Calculated properties

Calculations on a neutral missing O atom (VO) in Sr₂RuRhO₆ (R3̄) (periodic cell with 30 atoms) with HSE06 yield a calculated largest spacing between adjacent energy levels near the Fermi level of 1.335 eV, a calculated energy gap between occupied and unoccupied states of 1.335 eV, a total spin moment per cell of 9 Bohr magnetons and a largest on-site spin moment of 2.488 Bohr magnetons.
Calculations on a Ta atom occupying an Al lattice site (TaAl) in rhombohedral lanthanum aluminum oxide (R3̄c) (site fraction 1/8) with mBEEF yield a calculated largest spacing between adjacent energy levels near the Fermi level of 3.536 eV and a calculated energy gap between occupied and unoccupied states of 0.000 eV. Measurements on undoped LaAlO3 (R-3c) find a band gap of 5.6 eV (single crystal, optical measurement).
Calculations on an O atom occupying a F lattice site (OF) in CsSrF₃ (cesium strontium fluoride) (Pm3̄m) (site fraction 1/21) with HSE06 yield a calculated largest spacing between adjacent energy levels near the Fermi level of 3.638 eV, a calculated energy gap between occupied and unoccupied states of 3.638 eV, a total spin moment per cell of 1 Bohr magnetons and a largest on-site spin moment of 0.927 Bohr magnetons.
With HSE06+D3(BJ), we obtain for In substituting for S (site 3 of 3) in HfS3 (P21/m) (1 in 24) (remark: doubtful: a missing or small moment may come from starting with too little spin, or none) a calculated largest spacing between adjacent energy levels near the Fermi level of 0.455 eV, a calculated energy gap between occupied and unoccupied states of 0.000 eV, a total spin moment per cell of 0.000 Bohr magnetons and a largest on-site spin moment of 0.000 Bohr magnetons. Measurements on undoped HfS3 (ZrSe3 type, P21/m) find an optical gap of 1.95 eV (diffuse reflectance spectroscopy).